crystal  symmetry  case  experimental value  functional  remark  result
AuGeTh  P63/mmc, hexagonal  -  -  r2SCAN+rVV10  -  ΔHf -0.80 eV atom⁻¹
InS2Sc(0001)  P63/mmc, hexagonal  -  -  r2SCAN+rVV10  -  E_vac − E_VBM 4.73 eV
BeAl2S4  Fd-3m  interstitial H  -  r2SCAN, against HSE06's band edges  -  depth of the hydrogen interstitial donor level below the conduction band edge 1.24 eV; acceptor level above the VBM 1.92 eV; depth ΔE of the deepest defect level from the closer of Ec and Ev 1.24 eV
SrLu2O4 (strontium lutetium oxide)  Pnma, orthorhombic  -  -  r2SCAN meta-GGA  -  mean atomic volume 13.9 Å3/atom
AgInLa2  Fm-3m, cubic  -  -  DFT (PBE)  -  density 6.93 g/cm^3; E_hull (compound itself excluded from the hull) 9 meV/atom; E_coh 3.71 eV atom⁻¹; electronic DOS g(EF) 1.15 per eV per atom
PdSmTl  P-62m, hexagonal  -  volume 22.42 Å³/atom (diffraction)  r2SCAN meta-GGA  -  mean atomic volume 22.9 Å3/atom
Ba3N2OZn  P4/mmm, tetragonal  -  -  r2SCAN+rVV10  -  ΔHf -1.27 eV atom⁻¹
BCsNa2O3  Pmmn, orthorhombic  -  -  r2SCAN meta-GGA  -  density 3.93 g/cm^3; E_hull (compound itself excluded from the hull) -18 meV/atom; E_coh 4.63 eV atom⁻¹
PrCoSb2  P4/nmm  -  -  r2SCAN meta-GGA  -  ΔHf -0.69 eV atom⁻¹
As2Cu2Zr  Cmcm, orthorhombic  -  -  r2SCAN meta-GGA  -  mean atomic volume 15.8 Å3/atom
RbKSnO3  C2/c  -  -  r2SCAN meta-GGA  -  mean atomic volume 18.7 Å3/atom
tetragonal yttrium niobate  -  -  -  PET-OMat, on slabs that it relaxed and DFT didn't  -  area-weighted surface energy ⟨γ⟩ from the Wulff construction (MLIP-relaxed slabs, no DFT relaxation) 0.90 J m⁻²; A_hkl/A_total of the dominant {hkl} form in the Wulff construction (MLIP-only slab relaxation) 31 %; equilibrium crystal shape (ECS) flatness with MLFF-only slab relaxation 1.29; elongation ratio of the Wulff construction (ML-potential-relaxed slabs, no DFT relaxation) 1; Wulff shape sphericity from slabs relaxed only with a machine-learned potential 0.94
Ru: the Ru(0001) surface with 1 C and 1 O added, structure 8f48d9  -  -  -  r2SCAN meta-GGA  -  E − E_initial -1.34 eV
beta-gallium oxide  -  -  -  r2SCAN meta-GGA  -  net magnetic moment μ 0.00 μ_B/atom
Au2Be  I4/mcm, tetragonal  -  -  DFT (PBE)  -  ΔHf -0.13 eV atom⁻¹
Ge2Ir2Sr  I4/mmm, tetragonal  -  -  r2SCAN+rVV10  -  ΔHf -0.72 eV atom⁻¹
Al2Be3Pd  R-3m, rhombohedral  -  -  r2SCAN meta-GGA  -  mean atomic volume 11.5 Å3/atom
ZnIr2Se4  Fd-3m  -  -  DFT (PBEsol)  -  net magnetic moment μ 0.00 μ_B/atom
Ga4Mo(110)  Im-3m, cubic  -  -  r2SCAN meta-GGA  -  E_vac − EF 4.53 eV
Br2La2P  R-3m, rhombohedral  -  -  vdW-DF3-opt2  -  density 5.04 g/cm^3; E_hull (compound itself excluded from the hull) -15 meV/atom; electronic DOS g(EF) 0.35 per eV per atom
ZnTeO3 (zinc tellurite)  R-3, rhombohedral  -  -  HSE06 hybrid DFT  -  theoretical E_gap 4.25 eV
AuHfPd2  Pmmn, orthorhombic  -  -  r2SCAN meta-GGA  -  mean atomic volume 16.5 Å3/atom
KPbBr3 (potassium lead tribromide)  R-3, rhombohedral  -  -  HSE06 hybrid DFT  -  theoretical smallest direct gap 4.33 eV
Si: the Si(001) surface with 1 C, 1 Ge and 1 H added, structure 421e8b  -  -  -  Ours   (PBEsol)  -  E − E_initial -4.01 eV
As4BrO6Tl  P6/mmm, hexagonal  -  -  HSE06 hybrid DFT  -  theoretical smallest direct gap 4.58 eV
ThOsSi  Pnma  -  -  r2SCAN meta-GGA  -  ΔHf -0.71 eV atom⁻¹
Li-doped SnS (10^18.7 cm⁻³) grown at 300 °C with an anion share of 0.9  -  -  -  VASP (PBEsol)  -  common logarithm of the number of holes per cubic centimeter 18.89; acceptor energy level 0.00139 eV; common logarithm of the solubility per cubic centimeter 19.68; dopant supersaturation -0.211 eV
Li-doped MgTe (10^17.62 cm⁻³) grown at 1000 °C with an anion share of 0.31  -  -  -  VASP (PBEsol)  an upper limit  common logarithm of the number of holes per cubic centimeter 0.0000
LaThB2C2  C2/m  (11-2) surface  -  r2SCAN meta-GGA  -  E_surf 0.91 J m⁻²
Ca impurity in AlN  -  -  -  HSE06 with charge correction, and PBE+U band edges corrected to HSE06  -  transition level referenced to the VBM 1.246 eV
BaGaNi3Zn  P-6m2, hexagonal  -  -  r2SCAN meta-GGA  -  mean atomic volume 16.3 Å3/atom
B2NaNbO6  P21, monoclinic  -  -  r2SCAN meta-GGA  -  mean atomic volume 12.6 Å3/atom